Calculated properties

| Compound | Space group | Case | Method | Remark | Result | lab value |
|---|---|---|---|---|---|---|
| BN | F-43m | - | r2SCAN+rVV10 | - | polycrystalline longitudinal elastic wave velocity v$_{l}$ 16.32 km/s; aggregate shear-wave velocity V$_{S}$ 10.74 km/s; elastic-constant Debye temperature T$_{D}$ 1939 K | longitudinal speed of sound = 16420 m/s, or 16.42 km/s (zincblende, orientational average, from measured elastic moduli), transverse speed of sound = 11200 m/s (zinc blende, orientational average, inelastic X-ray scattering), Debye temperature = 1700 K (zincblende, derived from infrared spectrum, infrared spectroscopy) |
| As$_{2}$MnO$_{6}$ | P$\bar{3}$1m, trigonal | under uniaxial strain of -1.6% in the [11$\bar{2}$0] direction | SevenNet-0 (machine-learned potential) | - | atomic volume 10.9 A^3/atom | - |
| ordered In$_{0.6}$Ga$_{0.2}$Al$_{0.2}$Sb | P1, triclinic | P1 atomic arrangement with 40% mixed pairs | DFT-PBE | - | mass per unit volume 5.146 g/cm3; mean distance to the closest neighbouring atom 2.751 angstrom; a 7.921 angstrom; b-axis length 9.149 angstrom; unit-cell parameter c 10.24 angstrom | - |
| Ge$_{4}$Li$_{9}$ | P6$_{3}$/mmc, hexagonal | under uniaxial strain of +1.2% in the [0001] direction | DFT-PBE | - | a 4.477 angstrom; unit-cell parameter c 24.08 angstrom; mass per unit volume 2.804 g/cm3; mean distance to the closest neighbouring atom 2.624 angstrom; shortest center-to-vertex distance in the Ge coordination polyhedron 2.429 angstrom; longest Ge bond length in the first coordination shell 3.194 angstrom | unstrained Ge4Li9 (Cmcm): density = 2.62 g/cm³ (directly measured, not X-ray density) |
| Mg2TiSnO6 | R3 | -3.6% biaxial strain in the (10-10) plane | DFT-PBEsol | - | unit-cell parameter c 13.46 angstrom; mass per unit volume 5.009 g/cm3; mean distance to the closest neighbouring atom 1.941 angstrom; shortest center-to-vertex distance in the Sn coordination polyhedron 1.983 angstrom; longest Sn bond length in the first coordination shell 2.186 angstrom; strain along the (10$\bar{1}$0) plane normal 2.998 % | - |
| NbSSe | - | two-dimensional crystal | PET-OMat-S (machine-learned potential) | - | average two-dimensional elastic modulus E$_{2D}$ 62.65 N/m | - |
| Si$_{2}$Ta$_{3}$Zr | Pmc2$_{1}$, orthorhombic | biaxial ε$_{∥}$ = +3%, (001) plane | DFT-PBE | - | density of states within about 0.4 eV of the Fermi energy 0.606 states/eV per atom; strain energy E$_{s}$ 29.90 meV/atom; mean in-plane stress (negative in compression) 8.862 GPa | - |
| CoRh | P$\bar{6}$m2, hexagonal | biaxial ε$_{∥}$ = +2.4%, (10$\bar{1}$0) plane | SevenNet-l3i5 (machine-learned potential) | - | strain energy E$_{s}$ 12.65 meV/atom; mean in-plane stress (negative in compression) 6.345 GPa | - |
| GaIn$_{2}$N$_{3}$ | P$\bar{3}$m1, trigonal | - | DFT (LDA) | - | atomic volume 11.2 A^3/atom | - |
| Al$_{2}$Ga$_{2}$Pr | I4/mmm, tetragonal | - | SevenNet-0 (machine-learned potential) | - | atomic volume 20.3 A^3/atom | - |
| α-titanium | P6$_{3}$/mmc, hexagonal | - | DFT-PBE | - | a 2.938 angstrom; unit-cell parameter c 4.653 angstrom; mass per unit volume 4.569 g/cm3; mean distance to the closest neighbouring atom 2.879 angstrom; minimum pair distance r$_{min}$ around Ti sites 2.879 angstrom | a = 2.95, c = 4.68 Å (hcp (α), 293 K, X-ray diffraction), density = 4540 kg/m³ (at STP) |
| Al$_{2}$As$_{3}$In | P3m1, trigonal | - | DFT (LDA) | - | lowest zone-center optical phonon frequency (negative if imaginary) 47.40 cm^-1 | - |
| NiSe | P42/mmc | - | DFT-r2SCAN | without LO-TO splitting | highest optical phonon frequency at Γ 313 cm^-1 | - |
| AgCu$_{2}$Pd | P4/mmm, tetragonal | biaxial ε$_{∥}$ = -1.5%, (001) plane | SevenNet-0 (machine-learned potential) | - | strain energy E$_{s}$ 1.550 meV/atom; mean in-plane stress (negative in compression) -1.234 GPa | - |
| lead metastannate (PbSnO$_{3}$) | Pm$\bar{3}$m, cubic | using the PbTiO$_{3}$ cell parameters | RPBE | - | reciprocal of the direction-averaged inverse hole effective mass 0.640 m0 | - |
| Zr2S3Se | P3m1 | - | LDA (VWN) | doubtful | density of states within about 0.2 eV of the Fermi energy 0.235 states/eV per atom | - |
| BiCdGeN | P3m1, trigonal | - | RPBE | - | atomic volume 25.4 A^3/atom | - |
| Co2ZrSi2 | I4/mmm | +2% biaxial strain in the (001) plane, other dimensions held | SevenNet-l3i5 (machine-learned potential) | - | strain energy E$_{s}$ 12.67 meV/atom; mean in-plane stress (negative in compression) 7.139 GPa | - |
| HgO$_{4}$Pb$_{2}$Pd | P4/mmm, tetragonal | using the Ba$_{2}$PdHgO$_{4}$ cell parameters | DFT-PBEsol | - | mean distance to the closest neighbouring atom 2.169 angstrom; mean Pb-site bond distance (CN = 8) 2.841 angstrom | - |
| GeMgO$_{2}$ | Cmc2$_{1}$, orthorhombic | - | rev-vdW-DF2 | - | atomic volume 12.0 A^3/atom | - |
| Bi2S3 | R-3m | - | GW (G0W0 from PBE) | - | calculated E$_{gap}$ 0.86 eV | Bi2S3 (orthorhombic, Pnma): band gap = 1.3 eV |
| MoNb | Cmmm, orthorhombic | biaxial ε$_{∥}$ = -3%, (001) plane | DFT-PBEsol | doubtful: differences from other cells or methods may come from unequal k-meshes, smearings or other settings | lowest zone-center optical phonon frequency (negative if imaginary) 175.7 cm^-1 | - |
| WC-type tantalum mononitride | - | biaxial ε$_{∥}$ = -1.2%, (0001) plane | DFT-PBE | - | atomic volume 10.7 A^3/atom | unstrained TaN (P-6m2): volume = 10.78 Å³/atom (diffraction) |
| lithia (Li$_{2}$O) | Pn$\bar{3}$m, cubic | - | DFT-PBEsol | doubtful: the cell is unstable against strain in DFT | elastic stiffness constant C$_{11}$ 46.93 GPa; elastic stiffness constant C$_{12}$ 56.12 GPa; elastic stiffness constant C$_{44}$ 32.35 GPa | - |